ordered Ge0.25Si0.75 in P-4m2, #115 was studied in PBE0@PBE, where its computed E_gap equals 1.47 eV. RhPtPb4 in I422 was studied in PET-OMAD-S (machine-learned potential), where its bulk modulus equals 84 GPa. trigonal tellurium in P3_221, #154 (+1.2% [0001] uniaxial strain) was studied in rev-vdW-DF2 (remark: without LO-TO splitting), where its highest optical phonon frequency at Γ equals 120 cm-1. In experiments on unstrained Te (P3221), the highest zone-centre phonon is 141 cm⁻¹ (Raman at room temperature). Within DFT (PBE), NbW2Mo3C6 in P3m1, #156 (+3% [11-20] uniaxial strain) is found to have a density of states within about 0.4 eV of the Fermi energy of 0.296 states/eV per atom, an E_strain of 12.97 meV atom⁻¹ and a tension-positive uniaxial stress of 13.30 GPa. RuCo2Si6 in P-3m1, #164 was studied in DFT (r2SCAN), where its density of states within about 0.2 eV of the Fermi energy equals 0.318 states/eV per atom. ordered WGe0.75Si1.25 in Cm, #8 was studied in PET-MAD-S 1.6 (machine-learned potential), where its bulk modulus equals 192 GPa. dimolybdenum nitride in R-3m, #166 ([0001]–[1-100] shear strain: +3.38%) was studied in DFT (PBE), where its density of states within about 0.2 eV of the Fermi energy equals 0.563 states/eV per atom and its average Fermi velocity equals 4.112 10⁵ m/s. ordered Si2.5Ge0.5N4 in Pm, #6 (+3% equibiaxial strain in (001)) was studied in DFT (PBE) (remark: doubtful), where its E_strain equals 25.08 meV atom⁻¹. Within DFT (PBEsol), CoRhNi2Cu2 in Pmm2, #25 is found to have a cell volume per atom of 11.3 Å3/atom. Within PBE+U, manganese metasilicate in C2/c, #15 is found to have a length of lattice vector a of 10.23 Å, a length of lattice vector b of 9.271 Å, a c-axis length of 5.460 Å and a conventional unit-cell parameter β of 110.7 degrees. ZnMnSeTe in R-3m, #166 (in the CdMnSeTe lattice) was studied in DFT (PBE) (remark: doubtful: it relaxed to a cell whose proportions differ from the given one's by over 8%), where its density of states within about 0.2 eV of the Fermi energy equals 0.346 states/eV per atom, its spin polarization near EF equals 32.96 % and its largest on-site spin moment equals 4.854 Bohr magnetons. Zr3Si3N8 in R-3m, #166 was studied in WC, where its electron band mass equals 0.49 m₀. Sr2NbTiO6 in P4/mmm, #123 (at 2 gigapascals) was studied in LAK, where its density of states within about 0.2 eV of the Fermi energy equals 0.195 states/eV per atom. Within rev-vdW-DF2, HfRh3 in Pm-3m (-2.4% biaxial strain in the (001) plane) is found to have a cell volume per atom of 14.8 Å3/atom. In experiments on unstrained HfRh3 (Pm-3m), the volume is 14.96 Å³/atom (diffraction). Within DFT (PBEsol), CoInNi in P3m1, #156 is found to have a density of states within about 0.4 eV of the Fermi energy of 1.219 states/eV per atom and a largest on-site spin moment of 1.528 Bohr magnetons. Zr2Cr3Fe in Amm2, #38 was studied in DFT (PBE), where its cell volume per atom equals 14.8 Å3/atom.